Task: estimate the r2SCAN+U+rVV10 result for Ba2V3O9 [P21].
Answer: bulk modulus 62 GPa

Task: estimate the r2SCAN+U result for BaMnGaF7 [C2/c].
Answer: bulk modulus 71 GPa

Q: What does r2SCAN+rVV10 give for SrZn2Te3 [Cc]?
A: The bulk modulus is 36 GPa.

Task: estimate the r2SCAN+rVV10 result for Cs13Nb2In6As10 [P-1].
Answer: bulk modulus 17 GPa

In experiments on PbGeO3 (Pm-3m), the bulk modulus is 196 GPa (powder, Birch-Murnaghan fit to diamond-anvil-cell P-V data).
Task: estimate the r²SCAN result for PbGeO3 [R-3].
Answer: bulk modulus 41 GPa

Q: What does r2SCAN+rVV10 give for YCuTeSe [P21/c]?
A: The bulk modulus is 65 GPa.

Task: estimate the r²SCAN result for Ca2BiScO6 [P21/c].
Answer: bulk modulus 146 GPa

Task: estimate the r²SCAN result for CuV2O6 [P-1].
Answer: bulk modulus 42 GPa

Task: estimate the r²SCAN result for NaIr2O6 [P-31m].
Answer: bulk modulus 66 GPa

Task: estimate the r²SCAN result for Zr2TcAl3 [P63/mmc].
Answer: bulk modulus 143 GPa

Task: estimate the r²SCAN result for Ta2ReTc [Fm-3m].
Answer: bulk modulus 286 GPa

Task: estimate the r²SCAN result for Sc2Mo4Al3C3 [Cmcm].
Answer: bulk modulus 169 GPa

Q: What does r²SCAN give for YNi2In [Pmma]?
A: The bulk modulus is 99 GPa.

Task: estimate the r2SCAN+rVV10 result for Cu2ZnSnTe2Se2 [Fmm2].
Answer: bulk modulus 60 GPa

Q: What does r2SCAN+U give for Cr(BF4)F [C2/c]?
A: The bulk modulus is 13 GPa.

Q: What does r2SCAN+rVV10 give for K2SiAs2 [Ibam]?
A: The bulk modulus is 26 GPa.

Task: estimate the r²SCAN result for Sc7In8NbF48 [R-3].
Answer: bulk modulus 14 GPa

Task: estimate the r2SCAN+rVV10 result for CdInBr3 [Pnma].
Answer: bulk modulus 22 GPa

Task: estimate the r²SCAN result for HgIn2GeN4 [I-42m].
Answer: bulk modulus 147 GPa

Task: estimate the r²SCAN result for ScNi6As4 [P-6m2].
Answer: bulk modulus 160 GPa

Q: What does r2SCAN+U+rVV10 give for LiMo2O4 [Imma]?
A: The bulk modulus is 92 GPa.

Q: What does r2SCAN+U give for Ni6MnO8 [Cmmm]?
A: The bulk modulus is 182 GPa.

Q: What does r²SCAN give for Zr8Nb7PdC16 [P-1]?
A: The bulk modulus is 262 GPa.

Q: What does r2SCAN+rVV10 give for Zr4BN2 [C2/m]?
A: The bulk modulus is 175 GPa.